DFT results

Formula & Space group & System & Functional & Remark & Result & experiment \\
\hline
zinc-blende GaAs & F-43m & +1.5% biaxial strain in the (001) plane & MACE-MPA-0 (machine-learned potential) & - & ΔE vs. the undeformed cell 2.730 meV per atom; average in-plane stress (tensile positive) 1.205 GPa & - \\
Si$_2$GeSn & No. 115 & +2.4% biaxial strain in the (001) plane & GFN1-xTB (tight binding) & without LO-TO splitting & top zone-centre optical mode 345 cm^-1 & - \\
Pb$_2$TiNbO$_6$ & No. 123 & -4.5% uniaxial strain along [110] & r²SCAN & - & density of states within about 0.2 eV of the Fermi energy 0.227 states/eV per atom & - \\
orthorhombic Ta2WCN2 & Amm2 & +2.4% isotropic strain within the (100) plane & PET-MAD-S 1.6 (machine-learned potential) & - & mean atomic volume 11.2 Å³/atom & - \\
Mg$_2$SiO$_4$ (magnesium orthosilicate) & No. 164 & -1.5% biaxial strain in the (10-10) plane & rigid-ion Morse (force field) & without LO-TO splitting & top zone-centre optical mode 899 cm^-1 & unstrained Mg2SiO4 (spinel, Fd-3m): highest zone-centre phonon = 837 cm⁻¹ (powder, micro-Raman) \\
AlVO$_2$Se$_2$ & No. 187 & at 4 GPa & LDA & doubtful & density of states within about 0.2 eV of the Fermi energy 0.614 states/eV per atom; spin polarisation near the Fermi level -18.28 % & - \\
SrInBi & P63/mmc & on the lattice of SrAgBi & PBEsol & - & density of states within about 0.2 eV of the Fermi energy 0.540 states/eV per atom & - \\
TaNbS$_2$Se$_2$ & - & two-dimensional (2D) nanosheet, -1% uniaxial strain along a shortest lattice vector & PBEsol & - & in-plane transverse strain 0.178 % & - \\
Ti8N5 & P-4m2 & - & r²SCAN & - & computed band-gap energy 0.00 eV & - \\
rock-salt GaN & Fm-3m & -1.5% biaxial strain in the (001) plane & PBE & - & minimum optical phonon frequency ω$_{min}$ at the Γ point (imaginary modes negative) 74.93 cm^-1 & - \\
CuMgO2 & P-6m2 & - & PW91 & - & computed band-gap energy 0.00 eV & - \\
HfV$_3$Si$_8$ & No. 38 & - & PBE & doubtful: it includes the strain energy of another functional's geometry & ΔH$_f$ -0.33 eV/atom & - \\
zinc-blende SiGe & No. 216 & - & r²SCAN & doubtful: it includes the strain energy of another functional's geometry & ΔH$_f$ 0.03 eV/atom & - \\
RhPtO4 & Cmmm & +0.75% uniaxial strain along [010] & PBEsol & - & ΔE vs. the undeformed cell 0.560 meV per atom; uniaxial stress σ (positive in tension) 2.687 GPa & - \\
Na$_2$NiO$_2$ & No. 36 & - & PBE & without LO-TO splitting & top zone-centre optical mode 567 cm^-1 & - \\
BaSrZr$_2$O$_6$ & No. 123 & at 2 GPa & PBE & - & CBM effective mass 0.50 m₀ & - \\
SnSiC$_2$ & No. 115 & - & PBE & - & mean atomic volume 13.2 Å³/atom & - \\
Mg$_2$Mn$_3$AlSe$_8$ & No. 166 & - & revPBE & doubtful: it includes the strain energy of another functional's geometry & ΔH$_f$ -0.66 eV/atom & - \\
MoPd$_2$NiGe$_2$ & No. 115 & - & PBEsol & - & density of states within about 0.2 eV of the Fermi energy 1.056 states/eV per atom & - \\
NaBiSn$_2$O$_6$ & No. 99 & at 3 GPa & r²SCAN & - & CBM effective mass 0.31 m₀ & - \\
GaP (gallium phosphide) & No. 186 & on the lattice of GaAs & PBEsol & - & mean NN distance 2.446 Å; average distance from the P site to its 4 nearest neighbors 2.451 Å & - \\
ZnNS$_3$ & No. 12 & - & vdW-DF-cx & doubtful: it includes the strain energy of another functional's geometry & ΔH$_f$ 0.02 eV/atom & - \\
alpha-zirconium & - & +2% uniaxial strain along [11-20] & AM05 & - & density of states within about 0.2 eV of the Fermi energy 1.055 states/eV per atom; mean Fermi velocity ⟨v$_F$⟩ 3.186 10⁵ m/s & - \\
MgHgZnS$_3$ & No. 156 & -0.8% biaxial strain in the (0001) plane & r2SCAN+D3(BJ) & - & computed band-gap energy 1.42 eV & - \\
Cs$_2$PbMgBr$_6$ & No. 25 & - & SevenNet-l3i5 (machine-learned potential) & without LO-TO splitting & top zone-centre optical mode 261 cm^-1 & - \\
CuIn$_2$ & No. 139 & - & PBE+SOC & - & density of states within about 0.2 eV of the Fermi energy 0.425 states/eV per atom; mean Fermi velocity ⟨v$_F$⟩ 11.06 10⁵ m/s & - \\
Nb2AlCN2 & I4mm & - & r²SCAN & - & density of states within about 0.2 eV of the Fermi energy 0.267 states/eV per atom & - \\
Heusler Co$_2$MnSi & No. 225 & - & LDA & - & elastic stiffness constant C$_{12}$ 211.6 GPa; elastic stiffness constant C$_{44}$ 163.8 GPa; largest atomic spin magnetic moment 2.763 Bohr magnetons; Poisson's ratio ν$_H$ in the Hill approximation 0.300; aggregate compressional wave velocity V$_P$ 7.297 km s⁻¹; transverse elastic wave velocity in the polycrystal 3.899 km s⁻¹ & ordered moment = 3.6 μB (L21, for Mn) \\
MoS$_2$ (molybdenum disulphide) & - & two-dimensional (2D) nanosheet, +0.5% biaxial strain in its plane & rev-vdW-DF2 & - & computed band-gap energy 1.59 eV & - \\
TiNb$_2$CN$_2$ & No. 107 & +6.75% shear strain between [001] and [100] & PBE & - & mean NN distance 2.152 Å; d$_{min}$(C–first shell) 2.073 Å; maximum first-shell C–neighbour separation r$_{max}$ 2.201 Å & - \\
rhombohedral BTO & No. 160 & - & HSEsol & - & computed band-gap energy 4.00 eV & BaTiO3 (P4mm): band gap = 3.3 eV (n-type) \\
Na$_3$Fe$_3$NiO$_8$ & No. 166 & - & PBE & doubtful & total magnetic moment per atom 0.20 μ_B/atom & - \\